At the r2SCAN level, Mo6BGe2 in P-31m shows a volume per atom of 16.6 Å3/atom.
According to PBEsol, Nb₃Ru in Fm3̄m (external pressure of 10 GPa) has a volume per atom of 15.6 Å3/atom.
At the r2SCAN level, Au₂CuSn in R3m (ε_biax = -1% in the (101̄0) plane) shows a volume per atom of 18.9 Å3/atom.
At the PBEsol level, NbPd3 in P63/mmc shows a volume per atom of 15.0 Å3/atom. When NbPd3 (I4/mmm) is measured, the volume is 15.01 Å³/atom (diffraction).
At the HSE06 level, elpasolite Rb₂KGaF₆ shows a volume per atom of 17.5 Å3/atom.
According to GFN1-xTB (tight binding), AlP in P4₂/mnm (ε_biax = +0.5% in the (100) plane) has a volume per atom of 22.6 Å3/atom.
According to MACE-MPA-0 (machine-learned potential), Pd2Mg3 in P-3m1 has a volume per atom of 19.2 Å3/atom.
At the HSE06 level, NbRuSi in P6̄m2 shows a volume per atom of 14.6 Å3/atom.